With DFT-r2SCAN, we obtain for Ga substituting for Al (site 1 of 3) in Sr4CaAl9 (R-3m) (3.7% Ga) a density of states within about 0.4 eV of the Fermi level of 0.412 states/eV per atom.
With N12-SX, we obtain for a neutral Zr-site vacancy in ZrS₂I₂ (#12) (supercell size: 30 atoms) (remark: doubtful: a hybrid seldom loses a moment, so this one has probably kept a false state from its start) a computed widest gap near the Fermi level of 0.650 eV, a computed gap between filled and empty levels of 0.354 eV, a net spin moment of the cell of 0.001 μB and a largest spin moment on one atom of 0.352 μB.
Calculations on ZnZr₄N₃ (#194) with DFT-r2SCAN yield a density of states within about 0.4 eV of the Fermi level of 0.380 states/eV per atom.
With DFT-HSE06, we obtain for Sc₅Sb₄S(100) (#139) (8.1 Å slab) (remark: doubtful: it includes the strain energy of another functional's geometry) a surface energy of 1.03 J/m2.
In the lab, AlLaO3 (perovskite, R-3c) shows a formation enthalpy of -1801.6 kJ/mol (298 K). Calculations on AlLaO₃ (#74) with mBEEF (remark: doubtful: it includes the strain energy of another functional's geometry) yield a formation energy of -3.62 eV/atom.
Calculations on PtCeSi(100) (#109) (10.2 Å slab) with DFT-r2SCAN yield a surface energy of 1.56 J/m2.
With DFT (LDA), we obtain for ZnCuSrGe₂(100) (#129) (6.4 Å slab) (remark: doubtful: it includes the strain energy of another functional's geometry) a surface energy of 1.14 J/m2.
With HSE06+D3(BJ), we obtain for a sheet of NbPtS2Se2 (Pm) (1 layer) (remark: doubtful: it includes the strain energy of another functional's geometry) a formation energy of -0.49 eV/atom.
Calculations on ordered CuI₀.₂₅Cl₀.₇₅ (#215) with DFT-PBEsol yield a bulk modulus of 59 GPa.
Calculations on AuKCl₂(100) (#12) (12.2 Å slab) with r²SCAN+SOC yield a computed band gap of 3.73 eV.
With DFT-r2SCAN, we obtain for a neutral Ru-on-Ti antisite (site 2 of 4) in Ti3Ru2 (P4/mmm) (40-atom cell) a mean outward shift of the defect site's first shell of neighbours of -0.040 Å and a largest shift of a host atom of 0.080 Å.
With DFT-PBEsol, we obtain for CrV₄(101̄1) (#166) (6.9 Å slab) a density of states within about 0.2 eV of the Fermi level of 1.328 states/eV per atom.
Calculations on ordered GaAlSTe₀.₅Se₁.₅ (#1) with DFT-PBEsol yield a longitudinal speed of sound in a polycrystal of 3.730 km/s, a transverse speed of sound in a polycrystal of 2.199 km/s and an elastic Debye temperature of 248.8 K.
With r²SCAN+D3(BJ), we obtain for a neutral Ag-on-Na antisite defect in Ag₃NaS₂ (#227) (24-atom host supercell, chemical potentials taken from the elemental phases) (remark: doubtful: it includes the strain energy of another functional's geometry) a formation energy of 2.37 eV.
With RPA@r²SCAN, we obtain for PdTi₄Hf₂Sb (#6) a formation energy of -0.32 eV/atom.
With DFT-PBEsol, we obtain for a neutral As-site vacancy in CuHf₆As₂ (#157) (27-atom host supercell, chemical potentials taken from the elemental phases) a formation energy of 4.65 eV.
With DFT-PBEsol, we obtain for AlCr (#62) a lattice constant a of 8.480 Å, a lattice constant b of 4.117 Å and a lattice constant c of 5.790 Å.
Calculations on RhYGe(110) (#62) (3.6 Å slab) with HISS (remark: doubtful: it includes the strain energy of another functional's geometry) yield a surface energy of 1.61 J/m2.
With DFT-PBEsol, we obtain for the (100) surface of Pd3Te2 (Cmcm) (3.9 Å film) a work function of 4.54 eV.
Calculations on Ge replacing Sn (site 3 of 3) in Sn₆Mn₆Sc (#191) (1/18 substitution) with DFT-PBEsol yield a net spin moment of the cell of 37.14 μB and a largest spin moment on one atom of 2.278 μB.
Experimentally, W0.5Mo0.5Se2 (monolayer, P63/mmc) has an optical gap of 1.65 eV (monolayer, 12 K, photoluminescence). With HLE17, we obtain for ordered W₀.₅Mo₀.₅Se₂ (#160) a computed widest gap near the Fermi level of 0.963 eV and a computed gap between filled and empty levels of 0.963 eV.
Calculations on the (11-20) surface of InAu2Sb (P-6m2) (8.6 Å film) with DFT-HSE06 yield a computed band gap of 0.00 eV.
Experimentally, Sb2Se3 (Pnma) has a volume of 27.09 Å³/atom (diffraction). Calculations on Sb2Se3 (C2/m) with HSE06+D3 yield a volume of 27.1 Å³/atom.
With DFT-HSE06, we obtain for AlMoTaTi(110) (#99) (9.2 Å slab) a density of states within about 0.2 eV of the Fermi level of 0.540 states/eV per atom.
Calculations on Pt₆MnMg₅ (#71) with DFT-PBEsol yield a formation energy of -0.73 eV/atom.
With optPBE-vdW, we obtain for a neutral Ga vacancy (site 1 of 2) in Mg3Ga2Si3N8 (P-4) (32-atom cell, from the pure elements) (remark: doubtful: it includes the strain energy of another functional's geometry) a formation energy of 7.27 eV.
With rev-vdW-DF2, we obtain for Hf₃S₃Se₂Te (#8) a formation energy of -1.26 eV/atom.
With DFT (LDA), we obtain for S replacing Sb (site 2 of 4) in Ga₄CdSb₄Se (#8) (1/12 substitution) (remark: doubtful: it includes the strain energy of another functional's geometry) a substitution energy of -0.14 eV.
With DFT-r2SCAN, we obtain for the (100) surface of Zr2VN2 (C2/m) (9.0 Å film) a mean distance to the nearest neighbour of 2.070 Å, a distance between the film's outermost nuclei of 7.639 Å and a shortest distance between two atoms of 1.997 Å.
Calculations on Mg substituting for In in AuAg3In (R3m) (1 in 7) with DFT-r2SCAN yield a density of states within about 0.4 eV of the Fermi level of 0.300 states/eV per atom.
Calculations on C₃Sn₃Si₂ (#8) with mBEEF (remark: doubtful: it includes the strain energy of another functional's geometry) yield a formation energy of 0.61 eV/atom.
Calculations on the (010) surface of Co3NiCu3 (Imm2) (3.5 Å film) with DFT-PBEsol yield a work function of 4.83 eV.